lithium vanadium oxyfluoride (C2/m) by DFT (r2SCAN) -> volume 8 Å³ per atom
Ag3 Cs1 S2 (C2/m) by DFT (r2SCAN) -> volume 24 Å³ per atom [experiment: volume = 24.09 Å³/atom (diffraction)]